CsAlTe2 (No. 15), P_Te, 1 out of 24 by HSE => calculated largest gap near EF 1.577 eV, calculated E_LUMO − E_HOMO 1.262 eV, cell spin magnetic moment 1 μB, maximum site-projected spin moment 0.430 μB
LiF2H (R-3m), neutral H vacancy, 32-atom cell by LDA => calculated largest gap near EF 6.685 eV, calculated E_LUMO − E_HOMO 1.033 eV
wolframite indium tantalate (No. 13), Pt_Ta, with 25% platinum by HSE => calculated largest gap near EF 2.304 eV, calculated E_LUMO − E_HOMO 1.302 eV, cell spin magnetic moment 1 μB, maximum site-projected spin moment 0.350 μB
Cu2ZnI4 (No. 121), V_I[0], 35-atom simulation cell by HSE => calculated largest gap near EF 1.307 eV, calculated E_LUMO − E_HOMO 1.307 eV, cell spin magnetic moment 1 μB, maximum site-projected spin moment 0.277 μB; vs experiment: Cu2ZnI4 (I-42m): band gap 3.1 eV (film, optical absorption)
CaSn2O4 (No. 74), As_Sn (2-fold site), with 25% arsenic by PBEsol+D3(BJ) (remark: doubtful) => calculated largest gap near EF 1.466 eV
24R-silicon carbide, Se_C (site 7 of 8), with 3.12% selenium by HSE => calculated largest gap near EF 0.763 eV, calculated E_LUMO − E_HOMO 0.763 eV; vs experiment: undoped SiC (24R, R3m): band gap 2.73 eV (8 K, exciton energy gap)
6H-zinc sulfide, Ge_S (site 1 of 3), 1 out of 24 by HSE12s (remark: doubtful) => calculated largest gap near EF 1.056 eV, cell spin magnetic moment 0.500 μB, maximum site-projected spin moment 0.139 μB; vs experiment: undoped ZnS (6H, P63mc): band gap 3.84 eV
β-Sr2SiO4 (P21/c), S substituting for O (site 3 of 4), 1 in 16 by HSE => calculated largest gap near EF 5.628 eV, calculated E_LUMO − E_HOMO 5.628 eV
stannite Cu2ZnGeTe4 by r²SCAN (remark: doubtful: the result may have an error that comes from the set-up or the analysis) => calculated largest gap near EF 0.263 eV
SrSbAsO6 (No. 149), H_i[0], 27-atom simulation cell by HSE => calculated largest gap near EF 2.890 eV, calculated E_LUMO − E_HOMO 1.426 eV, cell spin magnetic moment 1 μB, maximum site-projected spin moment 0.192 μB
SnPtS4 (No. 156) by PBE0@PBE => calculated largest gap near EF 2.056 eV, calculated E_LUMO − E_HOMO 2.056 eV
MnPbTeO6 (No. 149), F_O, with 5.56% fluorine by HISS (remark: not the ground state) => calculated largest gap near EF 2.920 eV, calculated E_LUMO − E_HOMO 2.920 eV, cell spin magnetic moment 10 μB, maximum site-projected spin moment 3.500 μB
Cd4ZnSe2Te3 (No. 5) by HSE => calculated largest gap near EF 1.384 eV, calculated E_LUMO − E_HOMO 1.384 eV
ZrTiSe2Te2, sheet by HSE (remark: doubtful) => calculated largest gap near EF 0.307 eV
hafnon (hafnium silicate), Cd_Hf, 1 out of 6 by r2SCAN0 (remark: doubtful) => calculated largest gap near EF 6.865 eV; vs experiment: undoped HfSiO4 (amorphous): band gap 6.0 eV
InAl2BP4 (No. 160), O_i[0], 32-atom simulation cell by mTASK => calculated largest gap near EF 0.634 eV, calculated E_LUMO − E_HOMO 0.634 eV
ordered In0.6Ga0.4Sb (No. 8), V_Sb[0] (next to 1 Ga and 3 In), 30-atom simulation cell by HSE => calculated largest gap near EF 0.274 eV, calculated E_LUMO − E_HOMO 0.000 eV
InGaAl2N4 (No. 121) by PBEsol+D3(BJ) => calculated largest gap near EF 1.919 eV, calculated E_LUMO − E_HOMO 1.919 eV
orthorhombic silicon diarsenide (No. 55), In_Si (site 1 of 2), 1 out of 16 by rVV10 => calculated largest gap near EF 0.557 eV, calculated E_LUMO − E_HOMO 0.000 eV
MgCd5S2Se4 (No. 146) by GW (G0W0 from r2SCAN) => calculated largest gap near EF 2.151 eV, calculated E_LUMO − E_HOMO 2.151 eV
C-type gadolinium oxide by HSE => calculated largest gap near EF 5.070 eV, calculated E_LUMO − E_HOMO 5.070 eV, maximum site-projected spin moment 6.931 μB; vs experiment: band gap 5.3 eV (approximate)
ordered Mg0.75Zn0.25O (No. 44), V_O[0] (site 1 of 3), 32-atom simulation cell by RS-DDH => calculated largest gap near EF 4.141 eV, calculated E_LUMO − E_HOMO 4.141 eV
β-GaS (P63/mmc) by LDA => calculated largest gap near EF 1.480 eV, calculated E_LUMO − E_HOMO 1.480 eV; vs experiment: band gap 2.5 eV
Ca2PbI6 (No. 162), V_I[0], 27-atom simulation cell by DD-r2SCANH (remark: doubtful) => calculated largest gap near EF 2.325 eV
MgCd2Se3 (Cm) by PBEsol+D3 => calculated largest gap near EF 1.109 eV, calculated E_LUMO − E_HOMO 1.109 eV
Ga2Al3As3Sb2 (Imm2), neutral Al-on-Ga antisite (next to 4 As), 30-atom cell by r²SCAN => calculated largest gap near EF 1.197 eV, calculated E_LUMO − E_HOMO 1.197 eV
Na2BiSbTe4 (P2/m), neutral Bi vacancy, 32-atom cell by GGA-PBEsol => calculated largest gap near EF 0.902 eV, calculated E_LUMO − E_HOMO 0.000 eV
β-KP2SbSe6, V_P[0] (site 2 of 2), 40-atom simulation cell by HSE => calculated largest gap near EF 1.330 eV, calculated E_LUMO − E_HOMO 1.330 eV, cell spin magnetic moment 1 μB, maximum site-projected spin moment 0.419 μB
Mg5ZnN4 (Pmmn), C substituting for N (6-fold site), 1 in 16 by LDA (remark: doubtful) => calculated largest gap near EF 0.486 eV
CaZn7O8 (No. 156) by r²SCAN => calculated largest gap near EF 1.532 eV, calculated E_LUMO − E_HOMO 1.532 eV
ordered Mg0.5Zn0.5S (No. 31), Al_Zn, 1 out of 16 by DD-RSH-CAM => calculated largest gap near EF 3.916 eV, maximum site-projected spin moment 0.026 μB
BaCa2Ti2H14 (I4/mmm) by GGA-PBEsol => calculated largest gap near EF 1.395 eV, calculated E_LUMO − E_HOMO 1.395 eV